hexagonal InP (indium(III) phosphide) (P63mc, no. 186), at the lattice parameters of InAs by DFT-PBEsol (remark: without LO-TO splitting) → highest optical phonon frequency at Γ 284 cm⁻¹ [expt.: unstrained InP (zinc blende, F-43m): highest zone-centre phonon = 302 cm⁻¹ (confocal micro-Raman)]
monoclinic Ni4Zn3Si3 (Pm, no. 6) by SevenNet-0 (machine-learned potential) → Voigt–Reuss–Hill shear modulus 36.84 GPa, isotropic Young's modulus in the Voigt–Reuss–Hill (VRH) scheme 101.4 GPa
tetragonal ZnPb2 (I4/mcm, no. 140) by PET-OMAD-S (machine-learned potential) (remark: without LO-TO splitting) → highest optical phonon frequency at Γ 129 cm⁻¹
monoclinic Sc2ZnSiO6 (P21/c, no. 14) by DFT-PBEsol → average volume per atom 9.6 A^3/atom
trigonal Hf2Zr2SnS10 (P-3m1, no. 164), biaxial ε∥ = +1.5%, (0001) plane by PBE0@PBE → calculated electronic band gap 2.47 eV
trigonal Hg4S2SeTe (P3m1, no. 156) by DFT-HSE06 → calculated electronic band gap 0.00 eV
hexagonal Mg4PCl5 (P-62m, no. 189) by PBE0@PBE → calculated direct band gap 4.410 eV
orthorhombic InTaO4 (indium tantalate) (Cmmm, no. 65), biaxial ε∥ = +2%, (100) plane by PET-MAD-S 1.6 (machine-learned potential) → average volume per atom 12.7 A^3/atom [expt.: unstrained InTaO4 (P2/c): volume = 11.98 Å³/atom (diffraction)]
orthorhombic GaB2P3 (Cmc21, no. 36), biaxial ε∥ = +2.4%, (100) plane by HSE06@PBE → calculated electronic band gap 0.77 eV
EuGeN2 (P3m1), on the lattice of EuSnN2 by r²SCAN+rVV10 → Fermi velocity averaged over the Fermi surface 1.388 10⁵ m/s, maximum local spin moment 6.301 Bohr magnetons
monoclinic H4MgCdO4 (C2/m, no. 12) by r²SCAN+D3(BJ) → formation enthalpy -1.53 eV per atom
BaSr2Ru3O9 (P4/mmm), -2% uniaxial strain along [100] by DFT-PBE → net magnetic moment μ 0.36 μ_B/atom
Ba2SrTi3O9 (Cmmm), +2.4% uniaxial strain along [100], other dimensions held by DFT-r2SCAN → conduction-band effective mass 0.64 m_0
orthorhombic SiGe (Pmma, no. 51), +1% biaxial strain parallel to (001), zero out-of-plane strain by DFT-PBE → minimum optical phonon frequency ω_min at the Γ point (imaginary modes negative) 98.16 cm⁻¹
zinc-blende cadmium telluride by DFT-PBEsol → calculated electronic band gap 0.59 eV [expt.: band gap = 1.45 eV (298 K)]
hexagonal EuAg5 (P6/mmm, no. 191), +1% biaxial strain parallel to (0001), zero out-of-plane strain by DFT-PBE → maximum local spin moment 6.614 Bohr magnetons, total energy per atom referenced to zero strain 1.610 meV atom⁻¹, mean in-plane normal stress in the tension-positive convention 1.298 GPa